{"compound": "HfWPd₂Si₂", "space_group": "#31", "method": "HSE06", "computed band gap [eV]": 0.00}
{"compound": "(010)-oriented Hf₂S₃ surface", "space_group": "#12", "system": "d_slab = 10.6 Å", "method": "HSE03", "computed band gap [eV]": 0.00}
{"compound": "V₈W", "space_group": "#139", "method": "r2SCAN+D3(BJ)", "computed band gap [eV]": 0.00}
{"compound": "Pd₃CuGa₂", "space_group": "#72", "method": "HSE06", "computed band gap [eV]": 0.00}
{"compound": "SnBi4S7", "space_group": "Cm", "method": "r²SCAN", "computed band gap [eV]": 0.52}
{"compound": "(001)-oriented TaPd₂ surface", "space_group": "#139", "system": "d_slab = 4.2 Å", "method": "LDA", "computed band gap [eV]": 0.00}
{"compound": "(010)-oriented CuCd₂InSe₄ surface", "space_group": "#8", "system": "d_slab = 10.5 Å", "method": "HISS", "computed band gap [eV]": 1.79, "observed": "bulk CuCd2InSe4 (alloy, F-43m): band gap = 1.05 eV"}
{"compound": "(100)-oriented Ga₅N₂P₂As surface", "space_group": "#44", "system": "d_slab = 5.5 Å", "method": "HSE06", "computed band gap [eV]": 0.76}
{"compound": "(11-20)-oriented ordered MgSe₀.₅Te₀.₅ surface", "space_group": "#166", "system": "d_slab = 12.1 Å", "method": "PBEsol", "computed band gap [eV]": 0.89}
{"compound": "(110)-oriented V₃Cr₅ surface", "space_group": "#123", "system": "d_slab = 4.0 Å", "method": "HISS", "computed band gap [eV]": 0.00}
{"compound": "Pb2CdSnTe4", "space_group": "R3m", "system": "(11-20) surface, 11.2 Å film", "method": "HISS", "computed band gap [eV]": 1.15}
{"compound": "(10-10)-oriented Cu₅Si surface", "space_group": "#189", "system": "d_slab = 15.2 Å", "method": "HSE06", "computed band gap [eV]": 0.00}